Mg2LiCuV2O8 in Amm2; DFT-PBEsol; transverse speed of sound in a polycrystal 3.743 km/s; elastic Debye temperature 563.2 K
CoRu7 in Fm-3m; DFT-r2SCAN; Poisson's ratio (Hill average) 0.234; longitudinal speed of sound in a polycrystal 7.073 km/s; transverse speed of sound in a polycrystal 4.166 km/s; elastic Debye temperature 582.1 K
VAu4 in I4/m; DFT-HSE06 (remark: not the ground state); energy of formation -0.15 eV/atom
cassiterite (tin(IV) oxide), +1.5% biaxial strain in (100), no Poisson relaxation; DFT-r2SCAN; computed band gap 1.37 eV; vs expt.: unstrained SnO2 (rutile, P42/mnm): band gap = 3.54 eV (298 K, direct)
B4InP4Sb in #82; PET-OMat-S (machine-learned potential); lowest optical phonon at the zone centre (negative if imaginary) 130.1 cm⁻¹; mean lattice thermal conductivity at 300 K 43.26 W/(m K); lattice thermal conductivity across the c axis at 300 K 42.73 W/(m K); lattice thermal conductivity along the c axis at 300 K 44.31 W/(m K); mean lattice thermal conductivity at 300 K with a single isotope of each element 44.17 W/(m K)
As2MgO6 in #162; GW (G0W0@r2SCAN); computed band gap 6.08 eV
C2TaV in #59; DFT (LDA); volume 9.7 Å³/atom
GaSbO4 (gallium antimonate) in #14; DFT-HSE06; computed smallest direct gap 3.096 eV
ZrPd3Au2 in Cmmm, -1% biaxial strain in the (001) plane; DFT (LDA); density of states within about 0.2 eV of the Fermi level 0.366 states/eV per atom
InPdZr2 in #123; DFT-r2SCAN; density of states within about 0.2 eV of the Fermi level 0.763 states/eV per atom; mean Fermi velocity 3.933 10⁵ m/s; Drude plasma energy (mean over directions) 4.496 eV; Drude plasma energy (in the basal plane) 4.458 eV; Drude plasma energy (along c) 4.570 eV; resistivity times mean free path, ρλ (mean over directions) 12.36 10⁻¹⁶ Ω m²
KS2Sb in #164; DFT-r2SCAN; mean electron mass 0.25 m_e
Ca2MgTe3 in #164; DFT-r2SCAN; static permittivity 14.5
orthorhombic bismuth metasilicate in #36; DFT-HSE06; computed smallest direct gap 4.060 eV
Be4O7Te in #216; DFT-PBEsol; energy of formation -2.27 eV/atom
Ge5SSe2Te2 in Cm; DFT-HSE06 (remark: doubtful); hole mass (harmonic mean over directions) 0.260 m_e
Hf3BN2 in Immm, -1.5% biaxial strain in the (001) plane; r2SCAN+rVV10; computed band gap 0.00 eV
orthorhombic Cu2GeSe3 in Imm2, +1% biaxial strain in the (001) plane; BEEF-vdW; volume 23.2 Å³/atom; vs expt.: unstrained Cu2GeSe3 (Cc): volume = 21.48 Å³/atom (293 K, diffraction)
AgCu2W in #123, lattice fixed to that of WPd2Ag; DFT-HSE06; computed band gap 0.00 eV
BaCaGeBi in Pmmm; DFT-r2SCAN; density of states within about 0.2 eV of the Fermi level 0.467 states/eV per atom; mean Fermi velocity 7.825 10⁵ m/s
CaGa2Se2Te2 in #66; DFT-HSE06; computed smallest direct gap 1.898 eV; hole mass (harmonic mean over directions) 0.519 m_e
IrSeSi in #14; DFT-HSE06; computed band gap 1.65 eV
KLaO2 in P63/mmc; DFT-HSE06 (remark: doubtful: it includes the strain energy of another functional's geometry); energy of formation -2.74 eV/atom
Al2Co in #63; LDA (VWN); density of states within about 0.2 eV of the Fermi level 0.449 states/eV per atom
YRuCu in Imma; DFT-r2SCAN; lattice constant a 5.082 Å; lattice constant b 5.151 Å; lattice constant c 7.778 Å; density 8.270 g/cm³; mean distance to the nearest neighbour 2.711 Å; shortest distance from Ru to its first shell of neighbours 2.576 Å
BaF4Ge in #123; DFT-r2SCAN; mean electron mass 0.57 m_e
AlAs2Ga2P in #8; MS-PBEl (remark: doubtful); mean electron mass 0.22 m_e
Nb2Pd3 in #71, under uniaxial strain of +3% in the [010] direction, other dimensions fixed; r2SCAN+SOC; computed band gap 0.00 eV
Al2P2S5Se in #8; PBEsol+D3; computed band gap 0.54 eV
LiYSeTe in R3m; DFT-PBEsol; energy of formation -1.50 eV/atom
AlSe3SrTeTl in #39; mTASK; computed band gap 0.80 eV
NiAs-type MgSe in P63/mmc, -1.5% biaxial strain in the (0001) plane; DFT-PBEsol; lowest optical phonon at the zone centre (negative if imaginary) 128.5 cm⁻¹; mean lattice thermal conductivity at 300 K 6.147 W/(m K); lattice thermal conductivity across the c axis at 300 K 5.360 W/(m K); lattice thermal conductivity along the c axis at 300 K 7.719 W/(m K); mean lattice thermal conductivity at 300 K with a single isotope of each element 6.376 W/(m K)
Ge2Re3Sn in #191; SevenNet-l3i5 (machine-learned potential); shear modulus (Hill average) 21.10 GPa; Young's modulus (Hill average) 60.57 GPa; elastic constant C11 212.9 GPa; elastic constant C12 155.6 GPa; elastic constant C13 112.5 GPa; elastic constant C33 221.2 GPa